According to PBEsol, Ir2CuZn (space group P4mm) (remark: doubtful: it relaxed to a cell whose proportions differ from the given one's by over 8%) has a V/N of 13.3 A^3/atom.
According to r²SCAN, Hg2SnGeAs4 (space group I-4) has a V/N of 26.9 A^3/atom.
According to HSE06, Mg2PH (space group R-3m) has a V/N of 14.4 A^3/atom.
At the r²SCAN level, TaNiGa (space group P-62m) shows a V/N of 14.1 A^3/atom.
According to r²SCAN, Ta2WGeSi5 (space group C2) has a V/N of 14.3 A^3/atom.
At the PBEsol level, Ba2AuAs (space group Fm-3m) shows a V/N of 30.3 A^3/atom.
At the PET-MAD-S 1.6+D3(BJ) (machine-learned potential) level, Zn4S2SeTe (space group Pm) (-0.8% strain applied along the [100] axis) shows a V/N of 22.0 A^3/atom.
At the PET-MAD-S 1.6 (machine-learned potential) level, ZrMo2CN2 (space group I4mm) shows a V/N of 11.2 A^3/atom.
According to PET-MAD-S 1.6 (machine-learned potential), MgHg4STe4 (space group Imm2) has a V/N of 32.8 A^3/atom.
At the HSE06+D3(BJ) level, hexagonal Sb2Te (-0.8% strain applied along the [1-100] axis) shows a V/N of 29.5 A^3/atom.
According to PBEsol, CuNiZn2 (space group P4/mmm) has a V/N of 11.9 A^3/atom.
At the CHGNet 0.3.0 (machine-learned potential) level, Cu4Hg2SiGeS8 (space group Pm) (-1% strain applied along the [100] axis) shows a V/N of 20.0 A^3/atom.
Experimentally, Te (P3121) has a volume of 33.77 Å³/atom (diffraction). According to r2SCAN+D3(BJ), tellurium (Te) (space group P3121) has a V/N of 34.1 A^3/atom.
According to r²SCAN, InAlPSb (space group R3m) has a V/N of 27.4 A^3/atom.
Measurements on HgBr2 (Cmc21) find a volume of 32.73 Å³/atom (diffraction). According to rVV10, mercuric bromide (HgBr2) (space group Cmc21) has a V/N of 31.9 A^3/atom.
At the LAK level, Ti2Pt2NiCuAl2 (space group P-4m2) shows a V/N of 14.5 A^3/atom.
At the N12 level, ScNbB2 (space group Amm2) shows a V/N of 11.9 A^3/atom.
According to GFN1-xTB (tight binding), SnSi2 (space group I-4m2) has a V/N of 25.1 A^3/atom.
At the MS1 level, ordered Mg0.5Zn0.5S (space group I-42d) shows a V/N of 21.3 A^3/atom.
At the r²SCAN level, SrRuP (space group P4/nmm) ((001) in-plane biaxial strain of -2.4%) shows a V/N of 23.7 A^3/atom.
At the r²SCAN level, Mg4Pt3AuGa2 (space group C2) shows a V/N of 17.7 A^3/atom.
According to r2SCAN+SOC, TiTaRuAl (space group Pmmm) has a V/N of 15.4 A^3/atom.
According to PBEsol, TiV2Sb (space group P42/mmc) has a V/N of 15.3 A^3/atom.
At the SevenNet-l3i5 (machine-learned potential) level, Li3Ta2NbO9 (space group Cmmm) shows a V/N of 12.5 A^3/atom.
At the optB88-vdW level, HfTiTe4 (space group P2/m) shows a V/N of 30.1 A^3/atom.
According to PBEsol, BaZn2AgSi (space group I4mm) has a V/N of 20.9 A^3/atom.
According to PET-OMAD-S (machine-learned potential), NbZr2CN2 (space group I4mm) has a V/N of 11.6 A^3/atom.
According to PBEsol, Rb2LiIrBr6 (space group P-3m1) ((11-20) in-plane biaxial strain of -2.4%) has a V/N of 28.5 A^3/atom.
At the OFR2 level, PdAu3 (space group I4/mmm) shows a V/N of 16.5 A^3/atom.
At the PBEsol level, TaNb3N4O4 (space group Cm) shows a V/N of 13.4 A^3/atom.
According to HISS, Mo2WRu3Ni6 (space group C2/m) (-3.6% biaxial strain in the (001) plane) has a V/N of 11.6 A^3/atom.
At the r²SCAN level, Ta4C3Si (space group Pmm2) shows a V/N of 13.0 A^3/atom.